Calculated properties

rVV10 run on thiourea (CH4N2S) (Pnma), at 4.5 GPa finished: volume per atom = 9 Å³/atom; vs measured: CH4N2S (Pnma) at ambient pressure: volume 11.27 Å³/atom (diffraction)
DFT (PBEsol) run on GdZn2 (Fd-3m, No. 227), +1% uniaxial strain along [110] finished: volume per atom = 19 Å³/atom
DFT (PBEsol) run on Al5Ni3Pt2 (C2/m, No. 12), +3% biaxial strain in the (001) plane finished: volume per atom = 13 Å³/atom
AM05 run on tantalum arsenide (P-62m, No. 189) finished: volume per atom = 19 Å³/atom